Computed values

crystal	symmetry	system	theory	volume [Å³ per atom]	observed
SmBO3	P-1	-	r2SCAN	12	SmBO3 (P1): volume = 11.80 Å³/atom (diffraction)
KSc2Se6	Immm	-	r2SCAN+rVV10	25	-
Eu2 I1 P1	R-3m, #166	-	r2SCAN	32	volume = 32.98 Å³/atom (diffraction)
As2 Ba1 Cu6	P4/mmm, #123	-	r2SCAN+rVV10	17	-
Bi1 Pb2 Tl1	I-4m2, #119	-	r2SCAN	31	-
Ag1 Au1 Cl4 Tl2	Fmmm, #69	-	r2SCAN	28	-
As5 Cs3 O9	P31m, #157	-	PBE	24	volume = 21.95 Å³/atom (diffraction)
Cu8 S7 Tl3	Pmm2, #25	-	r2SCAN	19	-
Al1 As2 Cu1 Mg1	P3m1, #156	-	PBE	19	-
As2 Be1	C2/c, #15	-	r2SCAN+rVV10	19	-
Cu1 Fe2 Na3 O6	P-3m1, #164	-	r2SCAN+U	10	-
Ba2Ca(BO3)2	R-3m	-	r2SCAN	14	Ba2Ca(BO3)2 (C2/m): volume = 13.76 Å³/atom (diffraction)
CeRuCuP2	P4/nmm	-	r2SCAN	17	-
NaBa4Sb3O12	Im-3m	-	r2SCAN	14	volume = 14.18 Å³/atom (298 K, diffraction)
Bi1 Cl6 Cs2 Cu1	P4/mmm, #123	-	HSEsol	28	-
CsK2Cu3P2	R-3m	-	r2SCAN	25	-
In2 Ni1 Sn1	P4/nmm, #129	spin-restricted	r2SCAN	22	-
Cs3 Sb2 Te3	R3, #146	-	r2SCAN+rVV10	49	-
K2MnF4 (potassium tetrafluoromanganate(II))	I4/mmm, #139	-	r2SCAN+U	16	-
Cs3 Sb4 Sn1 Ta1	P21, #4	-	r2SCAN	46	-
Cd1 F6 Pb2	P-62m, #189	-	r2SCAN	14	-
CaFeO3 (calcium ferrate(IV))	Im-3, #204	-	PBEsol	10	-
Ag1 S3 Ta1	Pnma, #62	-	r2SCAN	23	Ag1 S3 Ta1 (Cmc21): volume = 18.39 Å³/atom (diffraction)
N2 O7 S5	P1, #1	-	r2SCAN+D4	16	-
As1 Ru4 Ti3	P4/mmm, #123	-	r2SCAN	14	-
MoO2Br2 (molybdenum dibromide dioxide)	Cc, #9	-	r2SCAN+rVV10	22	-
K5TlP2S	Imm2	-	r2SCAN	38	-
Cs2TcCl6 (cesium hexachlorotechnetate)	Fm-3m, #225	-	r2SCAN	31	-
B2 Hf3 Ru5	P4/mbm, #127	spin-restricted	r2SCAN	14	-
ordered Hg0.5Cd0.5O	Cm, #8	-	r2SCAN	16	Hg0.5Cd0.5O (C2/m): volume = 15.04 Å³/atom (diffraction)
Cs2ThO3 (cesium thorate)	C2/m, #12	-	r2SCAN+rVV10	22	-
H1 Mn3 O6	Pmn21, #31	-	r2SCAN+U	9	-